Computed values

| compound | symmetry | method | remark | ΔEf [eV/atom] | experiment |
|---|---|---|---|---|---|
| Cu2HgPbSe4 | I-42m | DFT (PBEsol) | - | -0.18 | - |
| Ag2LiAsTeSe3 | P1 | hybrid DFT (HSE06) | - | -0.34 | - |
| Be3ZnS3Se | P3m1 | r2SCAN+SOC | - | -1.06 | - |
| Fe9Ge | C2/m | hybrid DFT (HSE06) | - | -0.07 | - |
| CsRbZn2As2 | P-3m1 | hybrid DFT (HSE06) | doubtful: it includes the strain energy of another functional's geometry | -0.52 | - |
| MoO3 (molybdenum trioxide) | R-3c | DFT (PBEsol) | - | -1.90 | MoO3 (Pnma): formation enthalpy = -745.3 kJ/mol, or -1.931 eV/atom (298 K, Kubaschewski thermochemical tables) |
| NaIBr2 | P63/mmc | DFT (r2SCAN) | - | -1.06 | - |
| Ni2WCu | P4/mmm | DFT (r2SCAN) | - | 0.05 | - |
| TiW3 | Immm | hybrid DFT (HSE06) | doubtful: it includes the strain energy of another functional's geometry | -0.03 | - |
| CsMgZn3Bi3 | Pmm2 | DFT-LDA | doubtful: it includes the strain energy of another functional's geometry | -0.09 | - |
| InGaAlAs3 | Cc | r2SCAN+D4 | doubtful: it includes the strain energy of another functional's geometry | -0.47 | - |
| Ta2W5 | R-3m | r2SCAN+SOC | - | -0.09 | - |
| Cd3ZnSe4 | R3m | optB88-vdW | - | -0.60 | - |
| ZrAg5O3 | P31m | optB88-vdW | doubtful: it includes the strain energy of another functional's geometry | -0.95 | - |
| antiperovskite Cr3PtN | - | rVV10 | not the ground state; doubtful | -0.28 | - |
| BaSr2Pd6Sn3 | C2/m | DFT (PBEsol) | - | -0.70 | - |
| PoAlGaTe4 | I-4 | DFT (r2SCAN) | - | -0.38 | - |
| BeZn3SeTe2S | Pmm2 | vdW-DF3-opt2 | - | -0.56 | - |
| Sc6GaN7 | Immm | DFT (r2SCAN) | - | -1.88 | - |
| Cd2SiO4 (cadmium orthosilicate) | I4/mmm | DFT (r2SCAN) | - | -1.82 | - |
| SrCu2Al | P63/mmc | WC | - | -0.24 | - |
| TiAs2S6 | R3 | rVV10 | - | -0.46 | - |
| Hf2ZrMoN4 | Pmmm | DFT (r2SCAN) | - | -1.49 | - |
| baddeleyite-type NbNO | - | DFT-LDA | - | -2.20 | - |
| Ta3In | P4/mmm | hybrid DFT (HSE06) | doubtful: it includes the strain energy of another functional's geometry | -0.03 | - |
| TiZr2 | I4/mmm | vdW-DF2 | - | 0.07 | - |
| CaPtGeH | P4/nmm | DFT (r2SCAN) | - | -0.72 | - |
| CsSbTe2 | R3m | DFT (PBEsol) | - | -0.51 | - |
| PbSi3CGe3 | Pmm2 | MACE-MPA-0 (machine-learned potential) | - | 0.30 | - |
| BaZn2AgGe | I4mm | DFT (r2SCAN) | - | -0.33 | - |
| TiV3In2C2 | P3m1 | DFT (r2SCAN) | - | -0.55 | - |
| SiTeS | I212121 | PET-MAD-S 1.6 (machine-learned potential) | - | -0.40 | - |